Relaxed structures from a DFT study of interstitial Ag in GeO2 (P42/mnm)

They can include metastable forms and reference structures, such as a clean host or a free molecule. Learned potentials proposed many of the starting structures, and made any amorphous part.

A periodic cell (AgGe32O64, charge +1), relaxed in r2SCAN with forces of up to 0.24 eV/Å left:
97
Lattice="0 8.8233 -5.7402 8.8233 0 -5.7402 -8.8233 0 -5.7402" pbc="T T T"
O 0.587 7.751 -15.738
O -1.41 7.5 -14.337
Ge -0.049 8.812 -14.336
O 0.872 3.64 -12.946
O -0.865 5.306 -12.932
Ge -2.212 6.618 -12.916
Ge 2.224 6.645 -12.923
O -3.516 7.995 -12.946
O 0.863 7.979 -12.927
O 5.256 7.962 -12.923
O 1.119 1.653 -11.549
O -1.333 3.09 -11.486
O 3.069 3.11 -11.499
Ge 4.427 4.439 -11.486
Ge -0.009 4.463 -11.505
O -3.066 5.767 -11.486
O 1.352 5.793 -11.494
O 5.75 5.762 -11.482
O -5.534 7.216 -11.539
O -1.353 7.503 -11.49
O 3.073 7.499 -11.491
O 7.382 7.48 -11.505
Ge 8.629 8.802 -11.507
Ge -2.211 2.23 -10.055
O -3.536 3.552 -10.058
O 5.284 3.56 -10.054
O -0.864 5.304 -10.058
O 3.549 5.276 -10.052
Ge -2.188 6.625 -10.054
Ge 2.215 6.637 -10.059
O 0.868 7.977 -10.051
O -0.88 0.872 -10.041
Ge 2.173 2.427 -10.033
O 0.851 3.671 -10.037
O -5.25 5.189 -10.036
Ge -6.576 6.435 -10.038
Ge 6.591 6.62 -10.037
O -3.516 7.981 -10.041
O 5.257 7.978 -10.047
O 1.359 1.361 -8.66
O -5.76 7.497 -8.662
Ge -4.417 0.027 -8.617
O -3.059 1.375 -8.609
O -5.737 3.062 -8.619
O -1.333 3.096 -8.632
O 3.052 3.118 -8.592
O 7.499 3.096 -8.611
Ge -4.381 4.388 -8.603
Ge 4.434 4.417 -8.625
Ge 8.814 4.44 -8.626
Ge -0.019 4.469 -8.603
O -7.45 5.74 -8.594
O -3.067 5.759 -8.631
O 1.338 5.794 -8.617
O 5.748 5.761 -8.612
O -1.34 7.48 -8.609
O 3.069 7.491 -8.615
O -0.832 0.893 -7.184
O 3.562 0.877 -7.186
Ge -2.16 2.247 -7.198
Ge 2.201 2.211 -7.182
Ge 6.635 2.238 -7.175
Ge -6.638 2.278 -7.206
O -3.533 3.56 -7.169
O 0.85 3.565 -7.193
O 5.288 3.551 -7.189
O 3.555 5.223 -7.205
O -5.25 5.289 -7.192
O -0.867 5.295 -7.17
Ge -2.24 6.608 -7.199
Ge 2.236 6.58 -7.203
O -5.266 0.871 -7.14
O 0.866 7.985 -7.142
Ge -4.204 0.056 -5.765
O -2.957 1.376 -5.765
O 1.351 1.357 -5.75
O 3.071 3.064 -5.753
Ge 4.43 4.396 -5.763
O 1.355 5.741 -5.761
Ge 0.008 0.013 -5.744
Ge 4.415 0.02 -5.743
O 5.777 1.352 -5.749
O -1.326 3.095 -5.743
Ge -0.002 4.416 -5.747
Ag -6.612 0.032 -5.031
O -0.834 0.877 -4.308
O 3.556 0.879 -4.31
O -4.976 1.102 -4.257
Ge -2.167 2.237 -4.297
Ge 2.208 2.219 -4.318
O 0.874 3.578 -4.312
O -0.859 5.297 -4.315
Ge -4.35 0.041 -2.856
Ge 0.016 0.004 -2.88
O -2.989 1.357 -2.856
O 1.353 1.364 -2.875
O -0.888 0.857 -1.469

A periodic cell (AgGe32O64, charge +3), relaxed in r2SCAN with forces of up to 0.21 eV/Å left:
97
Lattice="0 8.8233 -5.7402 8.8233 0 -5.7402 -8.8233 0 -5.7402" pbc="T T T"
O 0.784 7.92 -15.83
O -1.344 7.467 -14.358
O 1.311 5.75 -14.311
Ge 4.408 8.822 -14.328
O 0.847 3.618 -12.914
O -0.874 5.278 -12.908
Ge -2.177 6.604 -12.906
Ge 2.206 6.63 -12.899
O 5.248 7.946 -12.92
O -3.517 7.969 -12.933
O 0.866 7.977 -12.915
O 1.199 1.593 -11.476
O -1.341 3.054 -11.475
O 3.069 3.103 -11.474
Ge -0.029 4.45 -11.474
Ge 4.42 4.438 -11.474
O 5.729 5.743 -11.474
O -3.075 5.774 -11.474
O 1.337 5.777 -11.474
O -5.614 7.235 -11.474
O 7.352 7.408 -11.473
O -1.361 7.509 -11.474
O 3.067 7.477 -11.474
Ge 4.402 8.814 -11.474
Ge 8.456 8.763 -11.474
O -0.898 0.859 -10.014
Ge -2.239 2.224 -10.043
Ge 2.202 2.399 -9.984
O -3.542 3.55 -10.041
O 0.845 3.617 -10.034
O 5.282 3.555 -10.044
O -5.262 5.21 -10.033
O -0.874 5.278 -10.04
O 3.546 5.27 -10.023
Ge -6.62 6.428 -9.984
Ge -2.176 6.604 -10.043
Ge 2.207 6.631 -10.049
Ge 6.562 6.571 -10.01
O 5.247 7.945 -10.029
O -3.517 7.968 -10.014
O 0.866 7.978 -10.034
O 1.378 1.347 -8.656
O -5.794 7.479 -8.655
Ge -0.001 0.004 -8.588
O -3.073 1.36 -8.591
O 5.751 1.36 -8.618
O -5.727 3.077 -8.638
O -1.341 3.074 -8.63
O 3.096 3.077 -8.571
O 7.483 3.073 -8.578
Ge -4.378 4.403 -8.595
Ge -0.036 4.423 -8.595
Ge 4.445 4.402 -8.613
Ge 8.787 4.423 -8.613
O 1.312 5.75 -8.637
O -3.075 5.752 -8.631
O 5.747 5.753 -8.576
O -1.344 7.467 -8.591
O 3.029 7.479 -8.551
Ge 4.409 8.822 -8.62
O 3.543 0.85 -7.174
O -0.84 0.881 -7.179
Ge 2.202 2.196 -7.159
Ge 6.584 2.223 -7.165
Ge -2.156 2.253 -7.197
Ge -6.62 2.399 -7.225
O 5.281 3.549 -7.166
O -3.543 3.555 -7.163
O 0.863 3.557 -7.184
O 3.561 5.209 -7.175
O -5.278 5.269 -7.184
O -0.873 5.271 -7.164
Ge 2.204 6.427 -7.223
Ge -2.261 6.572 -7.197
O -5.2 0.909 -7.119
O 0.781 7.918 -7.118
Ag -6.621 0.001 -5.736
Ge 0.006 0.012 -5.735
Ge -4.05 0.063 -5.733
O 1.341 1.35 -5.734
O 5.768 1.318 -5.734
O -2.947 1.418 -5.734
O 3.07 3.049 -5.734
O -1.322 3.082 -5.734
Ge -0.013 4.388 -5.734
Ge 4.436 4.379 -5.734
O 1.338 5.723 -5.734
O -5.2 0.907 -4.35
O 3.542 0.849 -4.293
O -0.84 0.88 -4.29
Ge 2.201 2.196 -4.309
Ge -2.156 2.253 -4.272
O 0.863 3.557 -4.284
O -0.874 5.27 -4.304
Ge -0.001 0.004 -2.88
O 1.377 1.348 -2.812
O -0.9 0.857 -1.453

A periodic cell (AgGe32O64, charge -1), relaxed in r2SCAN with forces of up to 0.23 eV/Å left:
97
Lattice="0 8.8233 -5.7402 8.8233 0 -5.7402 -8.8233 0 -5.7402" pbc="T T T"
O 0.816 7.933 -15.81
O -1.322 7.449 -14.365
Ge 0.005 8.809 -14.353
O 1.329 5.758 -14.34
O -3.465 7.95 -13.003
O 0.865 3.626 -12.938
O -0.859 5.277 -12.91
Ge -2.177 6.587 -12.929
Ge 2.221 6.631 -12.918
O 0.868 7.961 -12.916
O 5.261 7.96 -12.911
O 1.016 1.604 -11.482
O -1.33 3.07 -11.481
O 3.035 3.105 -11.48
Ge 0.006 4.427 -11.481
Ge 4.408 4.42 -11.481
O 5.744 5.749 -11.481
O -3.065 5.757 -11.481
O 1.352 5.773 -11.481
O -5.614 7.025 -11.481
O -1.35 7.486 -11.481
O 3.075 7.48 -11.48
O 7.424 7.463 -11.481
Ge -4.03 8.797 -11.481
Ge -2.206 2.216 -10.053
O -3.534 3.541 -10.053
O 5.275 3.541 -10.052
O -0.86 5.276 -10.051
O 5.262 7.959 -10.051
O -0.919 0.834 -10.017
Ge 2.188 2.315 -9.992
O 0.865 3.626 -10.023
O -5.269 5.191 -10.011
O 3.554 5.277 -10.04
Ge -6.622 6.492 -10.04
Ge -2.177 6.587 -10.033
Ge 2.22 6.631 -10.043
Ge 6.595 6.605 -10.038
O -3.465 7.95 -9.959
O 0.868 7.961 -10.047
O -5.8 3.137 -8.659
Ge 4.408 0.03 -8.58
O -3.02 1.356 -8.631
O 1.326 1.358 -8.607
O -1.328 3.089 -8.632
O 3.022 3.139 -8.56
O 7.496 3.09 -8.59
Ge -4.393 4.387 -8.603
Ge -0.014 4.431 -8.596
Ge 4.431 4.387 -8.618
Ge 8.81 4.431 -8.625
O -3.064 5.732 -8.606
O 5.76 5.732 -8.615
O 1.328 5.758 -8.622
O -1.322 7.449 -8.596
O -5.766 7.478 -8.643
O 3.057 7.478 -8.579
Ge 0.006 8.809 -8.608
O -5.145 1.09 -7.366
O -0.846 0.858 -7.183
Ge -2.162 2.235 -7.209
Ge 2.195 2.209 -7.164
Ge 6.618 2.216 -7.169
Ge -6.636 2.312 -7.228
O -3.549 3.541 -7.169
O 0.839 3.544 -7.179
O 5.289 3.541 -7.169
O 3.555 5.191 -7.211
O -5.27 5.277 -7.181
O -0.886 5.271 -7.176
Ge 2.202 6.494 -7.181
Ge -2.229 6.605 -7.184
O 0.819 7.935 -7.151
O 3.544 0.87 -7.144
Ge 0.006 0 -5.741
Ge 4.41 0.008 -5.74
Ge 8.664 0.006 -5.741
Ag -6.301 0.157 -5.729
O 5.767 1.339 -5.741
O -2.937 1.393 -5.741
O 1.332 1.35 -5.741
O -1.335 3.085 -5.741
O 3.057 3.069 -5.74
Ge -0.029 4.394 -5.741
Ge 4.416 4.405 -5.741
O 1.28 5.69 -5.741
O -0.846 0.858 -4.299
O 3.544 0.87 -4.337
Ge -2.162 2.235 -4.272
Ge 2.195 2.209 -4.317
O 0.839 3.544 -4.302
O -0.885 5.271 -4.305
O -5.139 1.097 -4.112
Ge 4.407 0.03 -2.901
O -3.018 1.355 -2.85
O 1.326 1.358 -2.874
O -0.919 0.833 -1.464

A periodic cell (AgGe32O64, charge +2, atomic moments summing to 1 μB), relaxed in r2SCAN with forces of up to 0.25 eV/Å left:
97
Lattice="0 8.8233 -5.7402 8.8233 0 -5.7402 -8.8233 0 -5.7402" pbc="T T T"
O 0.76 7.888 -15.802
O 1.325 5.754 -14.321
O -1.359 7.468 -14.349
Ge -0.003 8.815 -14.333
O 0.854 3.639 -12.925
O -0.876 5.284 -12.907
Ge -2.191 6.607 -12.905
Ge 2.21 6.629 -12.905
O -3.518 7.975 -12.93
O 0.865 7.972 -12.912
O 5.245 7.951 -12.92
O 1.152 1.655 -11.475
O -1.337 3.061 -11.474
O 3.07 3.107 -11.474
Ge -0.021 4.449 -11.474
Ge 4.419 4.433 -11.474
O 5.731 5.746 -11.474
O -3.079 5.767 -11.474
O 1.342 5.781 -11.474
O -5.568 7.173 -11.474
O 7.352 7.427 -11.473
O -1.362 7.502 -11.474
O 3.069 7.478 -11.474
Ge 4.404 8.819 -11.474
Ge 8.509 8.763 -11.474
O -0.898 0.852 -10.017
Ge -2.225 2.221 -10.043
Ge 2.188 2.376 -10
O -3.54 3.543 -10.042
O 0.854 3.639 -10.023
O 5.283 3.551 -10.045
O -5.27 5.189 -10.022
O -0.875 5.284 -10.041
O 3.551 5.271 -10.026
Ge -6.605 6.451 -10.001
Ge -2.191 6.606 -10.043
Ge 2.21 6.629 -10.044
Ge 6.564 6.581 -10.012
O -3.518 7.975 -10.018
O 0.864 7.972 -10.036
O 5.245 7.951 -10.028
O 1.368 1.343 -8.651
O -5.784 7.483 -8.651
Ge -4.413 0.011 -8.614
Ge 4.41 0.011 -8.594
O -3.057 1.359 -8.599
O 5.766 1.359 -8.608
O -5.74 3.073 -8.628
O -1.336 3.077 -8.626
O 3.083 3.073 -8.58
O 7.487 3.077 -8.582
Ge -4.385 4.392 -8.594
Ge -0.03 4.434 -8.595
Ge 4.438 4.391 -8.614
Ge 8.793 4.434 -8.613
O -3.08 5.749 -8.627
O 5.743 5.749 -8.581
O 1.326 5.754 -8.628
O -1.359 7.468 -8.599
O 3.038 7.483 -8.557
Ge -0.003 8.815 -8.614
O -0.838 0.875 -7.18
O 3.543 0.854 -7.172
Ge -2.158 2.244 -7.195
Ge 2.198 2.197 -7.164
Ge 6.598 2.22 -7.164
Ge -6.635 2.377 -7.209
O 5.283 3.543 -7.166
O -3.54 3.551 -7.163
O 0.858 3.555 -7.182
O 3.553 5.188 -7.186
O -5.273 5.271 -7.182
O -0.875 5.275 -7.163
Ge 2.218 6.451 -7.207
Ge -2.259 6.582 -7.196
O -5.176 0.939 -7.147
O 0.758 7.887 -7.146
Ag -6.62 0.002 -5.736
Ge 0.003 0.007 -5.734
Ge -4.104 0.065 -5.733
O 1.34 1.348 -5.734
O 5.768 1.325 -5.733
O -2.946 1.398 -5.734
O 3.066 3.046 -5.734
O -1.323 3.08 -5.734
Ge -0.012 4.393 -5.734
Ge 4.427 4.38 -5.734
O 1.337 5.719 -5.734
O -5.176 0.939 -4.321
O -0.838 0.875 -4.288
O 3.543 0.854 -4.296
Ge -2.158 2.243 -4.274
Ge 2.198 2.197 -4.303
O 0.857 3.555 -4.286
O -0.876 5.274 -4.305
O 1.368 1.343 -2.817
O -0.899 0.851 -1.45

A periodic cell (AgGe78O156, charge +1), relaxed in r2SCAN:
235
Lattice="0 13.235 2.8701 -13.235 0 2.8701 8.8233 4.4117 11.4803" pbc="T T T"
O -5.253 0.871 1.426
O -0.898 0.865 1.44
Ge -2.228 2.237 1.433
O -0.889 5.299 1.433
O 1.349 1.361 2.827
O -7.369 1.381 2.853
O -3.066 1.357 2.869
O -5.733 3.096 2.869
O -1.351 3.08 2.866
Ge -8.794 4.434 2.867
Ge -4.401 4.43 2.869
Ge -0.037 4.46 2.888
O -7.458 5.759 2.867
O -3.068 5.768 2.867
O 1.338 5.777 2.878
O -1.363 7.477 2.873
Ge -0.028 8.804 2.87
O -3.091 10.144 2.87
Ge -6.572 2.244 4.323
Ge -2.211 2.218 4.305
Ge 2.193 2.203 4.305
Ge -11.078 2.426 4.321
O -7.947 3.56 4.31
O -3.541 3.568 4.305
O 0.84 3.557 4.298
O -12.411 3.661 4.319
O -9.675 5.269 4.307
O -5.254 5.279 4.31
O -0.874 5.286 4.323
Ge -11.03 6.62 4.303
Ge -6.594 6.608 4.305
Ge -2.222 6.623 4.309
Ge 2.21 6.616 4.31
O -7.937 7.939 4.292
O -3.562 7.954 4.303
O 0.853 7.966 4.309
O -9.684 9.594 4.281
O -5.274 9.663 4.309
O -0.876 9.676 4.312
Ge -6.598 11.005 4.297
Ge -2.251 10.995 4.323
O -3.57 12.366 4.305
O -9.382 1.084 4.362
O 0.57 12.155 4.363
O -1.346 3.068 5.741
O 3.058 3.065 5.732
Ge -8.798 4.432 5.748
Ge -4.391 4.421 5.748
Ge 0.001 4.409 5.747
O -7.455 5.753 5.741
O -3.063 5.762 5.749
O 1.344 5.756 5.738
O -10.159 7.459 5.74
O -5.748 7.463 5.746
O -1.36 7.475 5.744
Ge -8.785 8.778 5.724
Ge -4.415 8.799 5.745
Ge -0.023 8.804 5.749
O -11.893 10.129 5.733
O -7.468 10.154 5.735
O -9.955 11.597 5.685
O -5.76 11.883 5.737
Ge -4.409 13.239 5.741
Ge -8.605 13.284 5.723
O -10.194 3.127 5.767
O -5.732 3.091 5.755
O 3.069 7.463 5.75
O -3.089 10.145 5.754
O 1.368 10.112 5.766
O -1.435 11.895 5.765
Ge -0.069 13.212 5.756
Ag -11.028 13.249 6.456
Ge -6.589 2.219 7.19
Ge -2.202 2.205 7.176
O 5.269 3.548 7.177
O -7.958 3.55 7.176
O -3.54 3.556 7.184
O 0.858 3.552 7.177
O -9.666 5.283 7.18
O -5.255 5.27 7.186
O -0.857 5.27 7.18
O 3.547 5.263 7.172
Ge -6.598 6.6 7.187
Ge -2.201 6.613 7.186
Ge 2.201 6.612 7.176
O -7.935 7.937 7.177
O 0.843 7.948 7.179
O -3.551 7.952 7.182
O -9.651 9.578 7.189
O -5.267 9.664 7.179
O -0.866 9.684 7.175
O 3.566 9.685 7.163
Ge -10.986 10.817 7.19
Ge -6.594 11.002 7.176
Ge -2.233 11.018 7.19
Ge 2.214 11.039 7.17
O -7.924 12.372 7.179
O -3.574 12.372 7.183
O 0.85 12.379 7.163
O -5.253 14.11 7.175
O -0.86 14.104 7.177
O -5.747 3.071 8.623
O -1.338 3.063 8.612
O 3.057 3.064 8.608
Ge -8.821 4.408 8.611
Ge -4.398 4.409 8.62
Ge 0.002 4.41 8.614
Ge 4.403 4.412 8.606
O -7.464 5.748 8.62
O -3.06 5.755 8.619
O 1.346 5.754 8.611
O 5.746 5.765 8.61
O -5.749 7.466 8.622
O -1.348 7.477 8.617
O 3.062 7.479 8.605
Ge -8.787 8.779 8.628
Ge -4.406 8.809 8.614
Ge -0.001 8.826 8.609
Ge 4.404 8.833 8.605
O -7.475 10.163 8.606
O -3.069 10.166 8.621
O 1.35 10.174 8.598
O -10.178 11.882 8.562
O -5.759 11.889 8.611
O -1.352 11.889 8.607
O 3.06 11.9 8.598
Ge -4.41 13.241 8.615
Ge -0.003 13.231 8.611
Ge -8.754 13.262 8.624
Ge 4.407 13.251 8.609
O -7.386 14.578 8.636
O -3.061 14.588 8.608
O 1.343 14.58 8.603
O 3.549 5.272 10.044
Ge -2.208 6.618 10.046
Ge 2.203 6.619 10.037
Ge 6.595 6.641 10.037
O 0.861 7.97 10.042
O 5.266 7.982 10.04
O -5.274 9.682 10.036
O -0.855 9.687 10.044
O 3.549 9.696 10.034
Ge -6.615 11.029 10.04
Ge -2.201 11.038 10.047
Ge 2.2 11.033 10.033
O -7.969 12.375 10.047
O -3.548 12.382 10.044
O 0.858 12.376 10.04
O 5.257 12.384 10.037
O -9.677 14.1 10.031
O -0.858 14.095 10.04
O 3.542 14.099 10.038
Ge 2.201 15.445 10.042
O -3.539 3.55 10.056
O 0.859 3.557 10.052
O -5.259 5.261 10.056
O -0.862 5.271 10.052
Ge -6.605 6.603 10.054
O -7.951 7.956 10.061
O -3.551 7.967 10.052
O -5.246 14.107 10.056
Ge -4.402 4.398 11.484
Ge -0.003 4.423 11.48
Ge 4.408 4.409 11.474
O -3.061 5.764 11.493
O 1.351 5.777 11.485
O 5.76 5.765 11.476
O -5.752 7.477 11.484
O -1.336 7.477 11.477
O 3.078 7.494 11.459
O 7.468 7.495 11.472
Ge 0.009 8.832 11.477
Ge 4.412 8.85 11.47
Ge -4.422 8.85 11.469
O -7.483 10.18 11.471
O -3.069 10.192 11.471
O 1.353 10.171 11.473
O 5.748 10.188 11.47
O -5.763 11.899 11.471
O -1.342 11.893 11.481
O 3.06 11.889 11.468
Ge -4.403 13.235 11.483
Ge -0.001 13.238 11.473
Ge 4.392 13.233 11.472
O -7.471 14.587 11.48
O -3.054 14.583 11.484
O 1.342 14.585 11.477
O 5.743 14.57 11.465
O -5.329 5.247 12.887
Ge -2.229 6.688 12.898
Ge 2.252 6.657 12.893
O 0.872 7.97 12.914
O 5.268 7.985 12.906
O -3.544 8.056 12.891
O -5.296 9.71 12.899
O -0.852 9.684 12.911
O 3.557 9.693 12.909
Ge -2.206 11.03 12.91
Ge 2.212 11.029 12.904
Ge 6.6 11.046 12.907
Ge -6.633 11.052 12.903
O -3.552 12.379 12.919
O 0.867 12.37 12.902
O 5.259 12.378 12.907
O -5.268 14.095 12.915
O -0.853 14.088 12.915
O 3.541 14.088 12.909
O 7.952 14.091 12.918
Ge -6.615 15.441 12.916
Ge -2.192 15.438 12.912
Ge 2.201 15.441 12.914
Ge 6.572 15.407 12.897
O 5.254 16.781 12.905
O -0.846 5.266 12.959
O -3.293 6.059 14.288
O -1.341 7.516 14.345
Ge -4.451 8.872 14.331
O -3.076 10.186 14.349
O -5.773 11.901 14.344
O -1.337 11.867 14.342
O 3.07 11.881 14.342
Ge 0.014 13.208 14.335
Ge 4.397 13.224 14.345
O -3.068 14.58 14.346
O 1.346 14.575 14.349
O 3.076 16.285 14.346
O 7.372 16.269 14.337
Ge 8.61 17.602 14.333
Ge -4.421 13.232 14.35
O -5.758 16.282 14.358
O -1.342 16.292 14.362
O -3.56 12.374 15.785
Ge -2.179 15.371 15.767
O -3.561 16.79 15.83
O 0.919 16.81 15.759

A periodic cell (AgGe78O156, charge +3), relaxed in r2SCAN:
235
Lattice="0 13.235 2.8701 -13.235 0 2.8701 8.8233 4.4117 11.4803" pbc="T T T"
O -5.256 0.875 1.429
O -0.9 0.869 1.448
Ge -2.249 2.261 1.437
O -0.89 5.299 1.443
O 1.379 1.361 2.805
O -7.347 1.448 2.868
O -3.067 1.364 2.867
O -5.718 3.113 2.868
O -1.349 3.077 2.862
Ge -4.395 4.441 2.874
Ge -8.772 4.463 2.869
Ge -0.031 4.452 2.89
O -7.449 5.773 2.868
O -3.069 5.765 2.871
O 1.341 5.769 2.874
O -5.753 7.47 2.869
O -1.373 7.463 2.872
Ge -0.051 8.773 2.871
O -3.105 10.123 2.872
O -9.6 0.909 4.246
O 0.774 12.332 4.247
Ge -2.208 2.218 4.307
Ge 2.195 2.206 4.314
Ge -6.541 2.279 4.336
O -12.401 3.64 4.308
O -7.942 3.57 4.308
O -3.542 3.565 4.309
O 0.851 3.552 4.292
O -9.672 5.272 4.31
O -5.253 5.275 4.32
O -0.869 5.277 4.322
Ge -11.029 6.618 4.305
Ge -6.582 6.607 4.314
Ge -2.22 6.609 4.316
Ge 2.208 6.609 4.312
O -7.932 7.936 4.296
O -3.556 7.946 4.31
O 0.852 7.962 4.31
O -9.656 9.594 4.302
O -5.259 9.653 4.321
O -0.879 9.664 4.309
Ge -6.574 10.975 4.303
Ge -2.279 10.955 4.339
O -3.567 12.362 4.311
Ge -11.034 2.431 4.355
O -7.47 1.364 5.718
O -1.341 3.064 5.741
O 3.064 3.061 5.735
Ge 0.004 4.404 5.748
O -7.449 5.763 5.749
O 1.346 5.75 5.74
O -10.161 7.462 5.742
O -1.361 7.462 5.748
O 3.065 7.468 5.746
Ge -8.766 8.747 5.743
O -11.912 10.114 5.739
O -7.475 10.156 5.743
O -10.044 11.622 5.739
O -5.775 11.896 5.741
O -1.356 11.876 5.72
Ag -11.029 13.236 5.74
Ge -4.402 13.246 5.742
Ge -0.01 13.244 5.746
Ge -8.439 13.316 5.738
O -10.141 3.102 5.775
O -5.733 3.086 5.773
Ge -8.781 4.449 5.753
Ge -4.382 4.42 5.755
O -3.058 5.755 5.756
O -5.747 7.463 5.756
Ge -4.403 8.778 5.755
Ge -0.037 8.783 5.751
O -3.083 10.144 5.775
O 1.313 10.14 5.77
Ge -6.618 2.203 7.183
O 0.859 3.548 7.179
O 5.272 3.55 7.182
O -7.952 3.558 7.18
O -3.538 3.552 7.189
O -9.666 5.28 7.181
O -5.25 5.266 7.192
O -0.855 5.264 7.185
O 3.551 5.265 7.178
Ge -6.587 6.596 7.199
Ge -2.197 6.602 7.193
Ge 2.202 6.609 7.176
O -7.934 7.935 7.192
O -3.543 7.943 7.194
O 0.846 7.949 7.18
O -9.659 9.595 7.178
O -5.255 9.654 7.18
O -0.868 9.674 7.177
O 3.551 9.689 7.151
Ge -11.025 10.807 7.222
Ge -6.57 10.979 7.18
Ge -2.201 11.031 7.186
Ge 2.208 11.039 7.175
O -7.926 12.37 7.186
O -3.552 12.377 7.169
O 0.865 12.391 7.152
O -5.259 14.109 7.177
O -0.849 14.108 7.16
O -10.208 11.882 8.541
O -5.75 3.062 8.619
O -1.341 3.063 8.618
O 3.058 3.064 8.614
Ge -8.82 4.41 8.616
Ge -4.403 4.399 8.621
Ge 0.004 4.405 8.613
Ge 4.404 4.41 8.611
O -7.46 5.748 8.627
O -3.058 5.743 8.63
O 1.344 5.749 8.617
O 5.755 5.763 8.618
O -5.745 7.468 8.63
O -1.344 7.466 8.625
O 3.06 7.476 8.604
Ge -8.794 8.782 8.628
Ge -4.39 8.809 8.62
Ge 0 8.823 8.61
Ge 4.391 8.839 8.6
O -7.48 10.167 8.6
O -3.06 10.171 8.616
O 1.344 10.18 8.595
O -5.754 11.884 8.603
O -1.344 11.898 8.603
O 3.058 11.904 8.59
Ge -8.816 13.236 8.612
Ge -4.404 13.237 8.61
Ge -0.004 13.242 8.606
Ge 4.403 13.248 8.6
O -3.058 14.584 8.606
O 1.341 14.583 8.602
Ge -2.208 6.607 10.046
Ge 2.201 6.616 10.034
Ge 6.571 6.668 10.041
O 0.868 7.973 10.043
O 5.255 7.993 10.04
O -5.275 9.687 10.029
O -0.847 9.698 10.041
O 3.543 9.705 10.027
Ge -6.622 11.035 10.034
Ge -2.202 11.039 10.045
Ge 2.197 11.045 10.027
O -7.982 12.376 10.027
O -3.551 12.383 10.043
O 0.855 12.383 10.035
O 5.25 12.381 10.029
O -9.697 14.091 10.017
O -5.271 14.098 10.039
O -0.859 14.099 10.042
O 3.537 14.095 10.031
Ge -2.203 15.438 10.044
Ge 2.203 15.444 10.046
O 0.85 3.539 10.059
O -3.538 3.555 10.074
O -5.252 5.271 10.064
O -0.865 5.256 10.069
O 3.552 5.271 10.051
Ge -6.612 6.612 10.058
O -7.959 7.96 10.062
O -3.55 7.958 10.069
O 3.083 7.504 11.445
O 5.733 14.561 11.447
Ge -4.418 4.411 11.479
Ge 0.012 4.403 11.473
Ge 4.401 4.402 11.479
O 1.356 5.771 11.5
O 5.775 5.752 11.48
O -5.754 7.48 11.491
O -1.313 7.507 11.45
O 7.475 7.492 11.477
Ge -4.44 8.865 11.463
Ge 0.036 8.864 11.469
Ge 4.404 8.869 11.465
O -7.49 10.179 11.461
O -3.064 10.179 11.474
O 1.362 10.185 11.473
O 5.748 10.184 11.465
O -5.774 11.9 11.465
O -1.346 11.897 11.48
O 3.058 11.892 11.464
O 7.45 11.885 11.472
Ge -4.415 13.238 11.475
Ge -0.003 13.242 11.472
Ge 4.381 13.227 11.465
O -7.485 14.585 11.473
O -3.063 14.586 11.485
O 1.342 14.583 11.479
O -3.027 5.765 11.55
O -5.308 5.277 12.905
Ge 2.278 6.694 12.881
Ge -2.209 6.84 12.869
O 0.879 7.983 12.911
O 5.26 7.995 12.9
O -3.575 8.051 12.913
O -5.301 9.712 12.899
O -0.852 9.686 12.911
O 3.557 9.701 12.911
Ge -2.209 11.038 12.909
Ge 2.222 11.038 12.904
Ge 6.584 11.04 12.906
Ge -6.648 11.051 12.892
O -3.569 12.368 12.909
O 0.87 12.369 12.898
O 5.254 12.373 12.901
O -5.283 14.09 12.911
O -0.85 14.094 12.928
O 3.543 14.082 12.911
O 7.943 14.077 12.913
Ge -6.617 15.445 12.909
Ge -2.194 15.44 12.906
Ge 2.208 15.429 12.914
Ge 6.541 15.367 12.884
O 5.259 16.774 12.913
O -0.773 5.315 12.973
Ge -4.468 8.899 14.348
O -3.073 10.185 14.349
O -1.34 11.878 14.347
Ge -4.453 13.199 14.338
Ge 0.032 13.195 14.33
Ge 4.396 13.206 14.346
O -3.093 14.545 14.316
O -3.19 6.026 14.352
O -1.322 7.534 14.352
O 1.349 14.57 14.358
O 7.347 16.199 14.352
O -5.765 16.284 14.373
O -1.377 16.285 14.415
O 3.067 16.283 14.354
Ge 8.44 17.565 14.352
Ge -2.2 15.217 15.736
O -3.562 12.376 15.781
O -3.634 16.737 15.845
O 0.9 16.778 15.773
